SCAN predicts that Hf₂CSi [Pmmn, No. 59] (remark: doubtful: it includes the strain energy of another functional's geometry) has an E_form of -0.70 eV/atom.
PBEsol predicts that ScGa2AlO6 [R3] has a computed band gap Eg of 3.67 eV.
Stillinger-Weber (force field) gives a sheet of WMoSe₄ (uniaxial ΔL/L0 = +1.2% along the in-plane direction orthogonal to a shortest lattice vector) a ΔE vs. the undeformed cell of 1.585 meV atom⁻¹ and a 2D uniaxial stress σ (positive in tension) of 1.348 N/m.
GFN1-xTB (tight binding) gives Ga₂AlAs₃ [P3m1, No. 156] (-1.5% (0001) biaxial strain) a wavenumber of the lowest-lying optical phonon at the Brillouin zone centre (negative if imaginary) of 41.35 cm-1.
r2SCAN gives Ba₂TiRuO₆ [Fm3̄m, No. 225] (Fm-3m starting geometry) a total magnetic moment per atom of 0.20 Bohr magnetons per atom.
CHGNet 0.3.0+D3(BJ) (machine-learned potential) predicts that WSeS [P6̄m2, No. 187] has an atomic volume of 18.8 Å3/atom.
PBE predicts that W₂MoO₉ [Cmmm, No. 65] (+1% uniaxial strain parallel to [010]) has an atomic volume of 15.5 Å3/atom.
HSE06 gives MgTe [F4̄3m, No. 216] a computed band gap Eg of 3.10 eV. When it is measured, the band gap is 3.6 eV.
LAK predicts that GaAl₂N₃ [P3m1, No. 156] (cell parameters taken from InAl₂N₃) has a computed band gap Eg of 2.92 eV. Experiment gives GaAl2N3 (alloy, P63mc) a band gap of 4.87 eV (film, optical transmittance and reflectance).
MACE-MPA-0 (machine-learned potential) gives AuAgZn₂ [Fm3̄m, No. 225] an atomic volume of 16.1 Å3/atom. Experiment gives AuAgZn2 (Fm-3m) a volume of 15.60 Å³/atom (diffraction).
PBEsol gives Pd4GeSi3 [Pm] an E_form of -0.58 eV/atom.
LDA gives a sheet of BiSbI₆ (εxx = +2%, other strain components zero, x ∥ shortest lattice vector) a valence band maximum below the vacuum level of 6.20 eV.
WC predicts that Heusler LiAg₂In (+2% uniaxial strain parallel to [111]) has a DOS within ~0.2 eV of EF of 0.281 states/eV per atom and a mean carrier speed at the Fermi energy of 12.24 10⁵ m/s.
PBEsol gives Pb₂GeSn [Pmm2, No. 25] an E_form of 0.24 eV/atom.
WC gives Sc₂InN₃ [I4/mmm, No. 139] (-1.5% (001) biaxial strain) a ΔE vs. the undeformed cell of 6.892 meV atom⁻¹ and a mean biaxial stress (tension positive) of -6.559 GPa.
PET-OMAD-S+D3(BJ) (machine-learned potential) predicts that S [P3₂21, No. 154] (-0.75% (0001) biaxial strain) has a ΔE vs. the undeformed cell of 0.304 meV atom⁻¹ and a mean biaxial stress (tension positive) of -0.289 GPa.